Computed values

In experiments on NiTe2 (P-3m1), the formation enthalpy is -21 kcal/mol (298 K).
Task: estimate the PBEsol result for 1T-NiTe2 in P-3m1.
Answer: enthalpy of formation -0.3 eV/atom

Task: estimate the PET-OMat-S (machine-learned potential) result for WReSe4 in Cm, No. 8 (remark: doubtful: it includes the strain energy of another functional's geometry).
Answer: enthalpy of formation -0.3 eV/atom

Task: estimate the RPBE result for thortveitite (scandium disilicate) in C2/m, No. 12 (remark: doubtful: it includes the strain energy of another functional's geometry).
Answer: enthalpy of formation -2.9 eV/atom

In experiments on ZrSi (B27, Pnma), the formation enthalpy is -35.3 kcal/mol (298 K).
Q: What does PBE give for CrB-type zirconium monosilicide?
A: The enthalpy of formation is -0.9 eV/atom.

Task: estimate the MACE-MPA-0 (machine-learned potential) result for CuAuSn in I4/mmm, No. 139.
Answer: enthalpy of formation -0.1 eV/atom

Q: What does LDA give for Al2CS in R3m (remark: doubtful: it includes the strain energy of another functional's geometry)?
A: The enthalpy of formation is -0.5 eV/atom.

Task: estimate the rVV10 result for Hf3W3Mo2N8 in Pm, No. 6 (remark: doubtful: it includes the strain energy of another functional's geometry).
Answer: enthalpy of formation -0.8 eV/atom

Experiment gives TiO2 (P42/mnm) a formation enthalpy of -943.9 kJ/mol (298 K, CODATA review of thermochemical data).
Task: estimate the PBE result for TiO2 in P6222 (remark: doubtful: it includes the strain energy of another functional's geometry).
Answer: enthalpy of formation -3.0 eV/atom

Task: estimate the PBE result for Ru4GeSi in Pmn21 (remark: doubtful: it includes the strain energy of another functional's geometry).
Answer: enthalpy of formation -0.2 eV/atom

Q: What does MACE-MPA-0 (machine-learned potential) give for InGaSe3 in R3m, No. 160 (remark: doubtful: it includes the strain energy of another functional's geometry)?
A: The enthalpy of formation is -0.5 eV/atom.

Task: estimate the rVV10 result for In3GaS6 in R3, No. 146 (remark: doubtful: it includes the strain energy of another functional's geometry).
Answer: enthalpy of formation -0.6 eV/atom

Q: What does r2SCAN give for BaCaHf2O6 in I-42m (remark: doubtful)?
A: The enthalpy of formation is -3.7 eV/atom.

In experiments on In2S3 (I41/amd), the formation enthalpy is -355.8 kJ/mol (298 K).
Task: estimate the LDA result for epsilon-indium sulphide.
Answer: enthalpy of formation -0.7 eV/atom

Q: What does PBEsol give for K5NaSb2O8 in P2?
A: The enthalpy of formation is -1.6 eV/atom.

Task: estimate the MACE-MPA-0 (machine-learned potential) result for W3GeSi5 in Fmm2.
Answer: enthalpy of formation -0.3 eV/atom

Task: estimate the SevenNet-0 (machine-learned potential) result for a free-standing 2D crystal of LaLu3Te12.
Answer: enthalpy of formation -0.9 eV/atom